Formula & Space group & Case & Functional & Remark & Calculated band gap [eV] & experiment \\
\hline
tantalum dioxide (TaO$_2$) & I4$_1$/a, tetragonal & (110) slab, 6.8 Å film & HSE & - & 1.29 & TaO2 (P42/mnm): band gap 0.3 eV (film, spectroscopic ellipsometry) \\
sodium nickelate (NaNiO$_2$) & P2$_1$/c, monoclinic & (010) slab, 9.0 Å film & GGA-PBEsol & doubtful: the gap is so narrow that the bands may be crossed or inverted & 0.03 & - \\
La$_2$RhAl$_4$Ge$_2$ & I4/mmm, tetragonal & - & N12 & - & 0.00 & - \\
MgPd$_3$Cu$_2$ & P-3m1, trigonal & - & HSE & - & 0.00 & - \\
MnCoPtGa & - & (110) film, about 8 Å thick & r²SCAN & - & 0.00 & - \\
Sb$_6$S$_2$Te$_7$ (100) surface & C2/m, monoclinic & 8.3 Å film & HSE12 & - & 1.40 & - \\
TiTaSn & - & (001)-oriented film, about 7 Å thick & HSE & - & 0.00 & - \\
Mg$_2$Cd$_2$HgTe$_5$ (100) surface & Imm2, orthorhombic & 6.9 Å film & HSE & - & 2.46 & - \\
HoFe2B2 & I4/mmm & - & GGA-PBEsol & - & 0.00 & - \\
Sr$_2$CuSi & R3m, rhombohedral & - & MS-B86bl & - & 0.00 & - \\
NbPd (110) surface & P4/mmm, tetragonal & 7.9 Å film & r²SCAN & - & 0.00 & - \\
ZrNb$_2$Ti$_3$Ge$_2$Si & Amm2, orthorhombic & - & MS-B86bl & - & 0.00 & - \\
Ga$_2$Al$_2$PAs$_3$ & Pmm2, orthorhombic & - & HSEsol & - & 1.86 & - \\
HfAuN (11-20) surface & R-3m, rhombohedral & 10.5 Å film & HISS & - & 0.77 & - \\
L12-ordered CrPt$_3$ (111) surface & - & 6.7 Å film & PBEsol+DMFT & - & 0.00 & - \\
Au$_3$SnSb$_2$ & Fmmm, orthorhombic & - & HISS & - & 0.00 & - \\